Computed values

DFT-LDA run on Ti7CN6 [C2/m], neutral V_Ti (site 3 of 4), simulation box of 42 atoms finished: average DOS within approximately ±0.4 eV of the Fermi level = 0.330 states/eV per atom
rSCAN run on wüstite (FeO) finished: average DOS within approximately ±0.4 eV of the Fermi level = 0.665 states/eV per atom, spin polarization near EF = -99.86 %, max. atomic spin moment ms = 3.674 Bohr magnetons [experimental value: ordered moment = 4.03 μB (for Fe, for the composition Fe₀.₉₉O, at 8 K, by neutron diffraction, on a powder)]